Computed values

MoW₂N₆ [C222, orthorhombic], at 1 GPa by r2SCAN+D3(BJ) (remark: doubtful) → mean clamped-ion dielectric constant 10.03, n_avg (long-wavelength limit, mean over directions) 3.167
CdSnTeO₆ [P312, trigonal] by PBEsol+D3(BJ)+U → mean clamped-ion dielectric constant 4.167, n_avg (long-wavelength limit, mean over directions) 2.041, birefringence Δn (n_e − n_o) -0.130
MgAg2SiTe4 [I-4] by PBEsol (remark: doubtful) → mean clamped-ion dielectric constant 9.871, n_avg (long-wavelength limit, mean over directions) 3.142
CaNb₂O₆ [C2/m, monoclinic] by PBEsol → mean clamped-ion dielectric constant 4.290, n_avg (long-wavelength limit, mean over directions) 2.071 [experiment: CaNb2O6 (fersmite, Pbcn): refractive index = 2.19 (at 589 nm, greatest principal value, natural mineral, about 6 wt% rare-earth oxides and 2 wt% TiO2)]
Mg₃Be₂CdTe₆ [Cm, monoclinic] by r2SCAN → mean clamped-ion dielectric constant 5.970, n_avg (long-wavelength limit, mean over directions) 2.443
SiO₂ [P6₃22, hexagonal], +1.12% shear strain between [11-20] and [1-100] by PBEsol (remark: doubtful: the cells may differ in a second way, such as a distortion that only some of them made, so their differences needn't come from the stated change) → mean clamped-ion dielectric constant 2.178 [experiment: unstrained SiO2 (amorphous): electronic permittivity = 2.13 (293 K, square of refractive index)]
HfTiRuPtSb₂ [Cc, monoclinic] by PBEsol (remark: doubtful) → mean clamped-ion dielectric constant 18.39, n_avg (long-wavelength limit, mean over directions) 4.288
LaPtSbO₆ [P312, trigonal], +1.6% biaxial strain in the (0001) plane, other dimensions held by r2SCAN+D3(BJ)-ATM → mean clamped-ion dielectric constant 4.589, n_avg (long-wavelength limit, mean over directions) 2.142, birefringence Δn (n_e − n_o) -0.245
AgCuGa2O4 [P-6m2] by PBEsol (remark: doubtful) → mean clamped-ion dielectric constant 6.129, n_avg (long-wavelength limit, mean over directions) 2.476
NaLi₂AgHfS₄ [P4̄2m, tetragonal] by r2SCAN+D3(BJ) → mean clamped-ion dielectric constant 3.703, n_avg (long-wavelength limit, mean over directions) 1.924, birefringence Δn (n_e − n_o) 0.164
Mg₂Zn₂STe₃ [Pmm2, orthorhombic] by r2SCAN → mean clamped-ion dielectric constant 5.971, n_avg (long-wavelength limit, mean over directions) 2.444
Li₂TlGaS₄ [I4̄, tetragonal] by SOGGA → mean clamped-ion dielectric constant 5.812, n_avg (long-wavelength limit, mean over directions) 2.411, birefringence Δn (n_e − n_o) 0.107
Rb2OsO2F4 [C2/m], +2.25% shear strain between [010] and [100] by PBEsol (remark: doubtful) → mean clamped-ion dielectric constant 2.675, n_avg (long-wavelength limit, mean over directions) 1.636
Sr₃Lu₄O₉ [R3, rhombohedral] by PBEsol → mean clamped-ion dielectric constant 4.082, n_avg (long-wavelength limit, mean over directions) 2.020, birefringence Δn (n_e − n_o) 0.033
ScF3 [P-3m1] by PBEsol → mean clamped-ion dielectric constant 2.838, n_avg (long-wavelength limit, mean over directions) 1.685, birefringence Δn (n_e − n_o) 0.004 [experiment: ScF3 (Pm-3m): refractive index = 1.4 (single crystal, refractometry at 589 nm)]
CaMg₂Al₂N₄ [Cm, monoclinic] by AK13 → mean clamped-ion dielectric constant 4.540, n_avg (long-wavelength limit, mean over directions) 2.131
K₂PbSe₂O₈ [R3̄m, rhombohedral] by EV93 → mean clamped-ion dielectric constant 3.043, n_avg (long-wavelength limit, mean over directions) 1.744, birefringence Δn (n_e − n_o) -0.101
CsK₄CuO₂Se [P4/mmm, tetragonal], +0.75% uniaxial strain along [001] by PBEsol (remark: doubtful) → mean clamped-ion dielectric constant 3.473, n_avg (long-wavelength limit, mean over directions) 1.864
CaTe [P6₃/mmc, hexagonal], at 1.5 GPa, started as wurtzite by LDA → mean clamped-ion dielectric constant 5.231, n_avg (long-wavelength limit, mean over directions) 2.287, birefringence Δn (n_e − n_o) 0.288
KTlAgTaSe₄ [I222, orthorhombic] by r2SCAN → mean clamped-ion dielectric constant 6.492, n_avg (long-wavelength limit, mean over directions) 2.548
rock-salt PbTe [Fm-3m] by SG4 (remark: doubtful) → mean clamped-ion dielectric constant 30.62, n_avg (long-wavelength limit, mean over directions) 5.534 [experiment: electronic permittivity = 33 (approximate value), refractive index = 5.65 (rock-salt, near infrared)]
Sr2CaB2O6 [C2/m] by r2SCAN → mean clamped-ion dielectric constant 3.036, n_avg (long-wavelength limit, mean over directions) 1.742
CaSnTe₂ [R3̄m, rhombohedral] by PBEsol (remark: doubtful) → mean clamped-ion dielectric constant 12.53, Tr(κ_L)/3 at room temperature 3.148 W/mK, 300 K lattice thermal conductivity (LTC) transverse to the c axis 3.062 W/mK, c-axis lattice thermal conductivity at room temperature 3.321 W/mK, isotropic average of the lattice thermal conductivity tensor at room temperature in the absence of isotopic disorder 3.210 W/mK, n_avg (long-wavelength limit, mean over directions) 3.540
HP3-SiS₂ by r2SCAN → mean clamped-ion dielectric constant 4.848, n_avg (long-wavelength limit, mean over directions) 2.202, birefringence Δn (n_e − n_o) 0.024
Na₂CdI₄ [I4̄2m, tetragonal] by PBEsol (remark: doubtful: it relaxed to a cell whose proportions differ from the given one's by over 8%) → mean clamped-ion dielectric constant 3.079, n_avg (long-wavelength limit, mean over directions) 1.755, birefringence Δn (n_e − n_o) -0.030
Ca₂SnGeSe₄ [P2/m, monoclinic], -2.25% biaxial strain in the (001) plane by PBEsol (remark: doubtful) → mean clamped-ion dielectric constant 10.56, n_avg (long-wavelength limit, mean over directions) 3.249
CaIn₂B₂O₇ [R32, rhombohedral], at 2 GPa by EV93 → mean clamped-ion dielectric constant 2.740, n_avg (long-wavelength limit, mean over directions) 1.655, birefringence Δn (n_e − n_o) -0.031
Sr₂TiSnO₆ [I4/m, tetragonal] by PBEsol → mean clamped-ion dielectric constant 4.991, n_avg (long-wavelength limit, mean over directions) 2.234
NaLi₂VS₂Se₂ [Cmm2, orthorhombic] by LDA → mean clamped-ion dielectric constant 3.145, n_avg (long-wavelength limit, mean over directions) 1.773
AgAl₃As₂Te₂ [P4̄m2, tetragonal], +1.6% biaxial strain in the (100) plane by PBEsol (remark: doubtful) → mean clamped-ion dielectric constant 9.711, n_avg (long-wavelength limit, mean over directions) 3.116
Cd4AsP7 [P2] by PBEsol (remark: doubtful) → mean clamped-ion dielectric constant 12.27, n_avg (long-wavelength limit, mean over directions) 3.503
CsRbAu₂F₈ [Imm2, orthorhombic] by PBEsol → mean clamped-ion dielectric constant 2.557, n_avg (long-wavelength limit, mean over directions) 1.599